DFT results

| compound | symmetry | system | experiment | functional | remark | result |
|---|---|---|---|---|---|---|
| Heusler TiCo2Al | Fm-3m | - | ordered moment 0.35 μB (for Co) | AM05 | - | density of states within about 0.4 eV of the Fermi energy 0.699 states/eV per atom; spin polarization ratio near the Fermi energy 19.35 %; maximum site-projected spin moment 0.398 μB |
| Fe5Pt4Ni4 | P-1 | Mo_{Fe} (next to 4 Fe, 3 Ni and 5 Pt), substituted fraction x = 1/10 | - | r2SCAN | doubtful | density of states within about 0.4 eV of the Fermi energy 0.791 states/eV per atom; spin polarization ratio near the Fermi energy -50.13 %; total magnetization of the cell 34.89 μB; maximum site-projected spin moment 3.268 μB |
| WAl5 | P6322 | Ti substituting for Al (site 1 of 3), 1 in 40 | - | r2SCAN | - | density of states within about 0.4 eV of the Fermi energy 0.218 states/eV per atom |
| Ti5Si4 | P41212 | Sb_{Si} (site 2 of 2), substituted fraction x = 1/16 | - | N12 | - | density of states within about 0.4 eV of the Fermi energy 0.654 states/eV per atom |
| Fe11Si5 | Pm-3m | In substituting for Fe (next to 3 Fe and 5 Si), 4.55% In | - | r2SCAN | - | density of states within about 0.4 eV of the Fermi energy 0.628 states/eV per atom; spin polarization ratio near the Fermi energy -34.83 %; total magnetization of the cell 42.6 μB; maximum site-projected spin moment 2.845 μB |
| VMoSi2Ge2 | Aem2 | - | - | PBEsol | - | density of states within about 0.4 eV of the Fermi energy 0.338 states/eV per atom; Hill-averaged shear modulus G_H 144.0 GPa; E_Hill 341.7 GPa; largest normal-mode wavenumber at the simulation cell's Brillouin-zone center 354.2 cm^-1; alloy formation enthalpy from the Cmme parent compounds VMoGe4 and VMoSi4 26.60 meV/atom; Poisson's ratio ν_H in the Hill approximation 0.186 |
| CaCu2In | Pmma | neutral V_{Ca}, 32-atom supercell | - | HSE12s | - | density of states within about 0.4 eV of the Fermi energy 0.324 states/eV per atom |
| Rh2PdZn9 | P4/mmm | neutral V_{Pd}, 48-atom supercell | - | vdW-DF-C09 | - | density of states within about 0.4 eV of the Fermi energy 0.359 states/eV per atom |
| D022 VAl3 | - | - | - | mBEEF | - | density of states within about 0.4 eV of the Fermi energy 0.257 states/eV per atom |
| Fe4PtPd | F-43m | Au_{Fe}, 25% Au substitution | - | AM05 | - | density of states within about 0.4 eV of the Fermi energy 0.713 states/eV per atom; spin polarization ratio near the Fermi energy -41.70 %; total magnetization of the cell 8.901 μB; maximum site-projected spin moment 2.710 μB |
| HfNi9Si2 | P4/mmm | neutral V_{Hf}, 48-atom supercell | - | MVS | - | density of states within about 0.4 eV of the Fermi energy 0.828 states/eV per atom |
| LaN2 | I4/mmm | neutral V_{N}, 24-atom supercell | - | PBEsol | - | density of states within about 0.4 eV of the Fermi energy 0.525 states/eV per atom |
| YAuBi2 | P4/mmm | Sn substituting for Bi, 1 in 16 | - | r2SCAN | - | density of states within about 0.4 eV of the Fermi energy 0.450 states/eV per atom |
| D024 TiPt3 | - | Na_{Pt} (site 1 of 2), 8.33% Na substitution | - | HSE06 | doubtful: the average over energy may be far from the value at the Fermi level itself, and can even change the other way | density of states within about 0.4 eV of the Fermi energy 0.294 states/eV per atom |
| MgCrO3 | R-3 | Sc_{Cr}, substituted fraction x = 1/8 | - | r2SCAN+rVV10 | - | density of states within about 0.4 eV of the Fermi energy 0.340 states/eV per atom; spin polarization ratio near the Fermi energy 100 %; total magnetization of the cell 13 μB; maximum site-projected spin moment 1.871 μB |
| MgTi4S8 | R-3m | Se_{S} (4-fold site), 12.5% Se substitution | - | LDA (VWN) | - | density of states within about 0.4 eV of the Fermi energy 0.508 states/eV per atom |
| Hf3NbS8 | P-3m1 | neutral V_{S} (site 2 of 4), 36-atom supercell | - | r2SCAN+D3(BJ) | - | density of states within about 0.4 eV of the Fermi energy 0.196 states/eV per atom |
| YScAl4 | F-43m | Zr_{Sc}, substituted fraction x = 1/8 | - | HSE06 | - | density of states within about 0.4 eV of the Fermi energy 0.412 states/eV per atom |
| TiCr2 | Fd-3m | Co_{Cr}, 6.25% Co substitution | - | HSE06 | - | density of states within about 0.4 eV of the Fermi energy 0.427 states/eV per atom |
| Ca3Ta3WN8 | R-3m | O_{N} (6-fold site), substituted fraction x = 1/16 | - | BEEF-vdW | - | density of states within about 0.4 eV of the Fermi energy 0.407 states/eV per atom |
| Zr7C3N4 | Cm | neutral C vacancy (site 1 of 3), 42-atom cell | - | PBEsol | - | density of states within about 0.4 eV of the Fermi energy 0.266 states/eV per atom |
| Y2AuZn7 | C222 | In substituting for Zn (site 2 of 5), 1 in 21 | - | r2SCAN+rVV10 | - | density of states within about 0.4 eV of the Fermi energy 0.480 states/eV per atom |
| LaY3Co2In2 | Cm | - | - | vdW-DF2 | - | density of states within about 0.4 eV of the Fermi energy 0.772 states/eV per atom |
| ZrPdAl5 | P4/mmm | Ni_{Pd}, substituted fraction x = 1/4 | - | optB88-vdW | - | density of states within about 0.4 eV of the Fermi energy 0.388 states/eV per atom |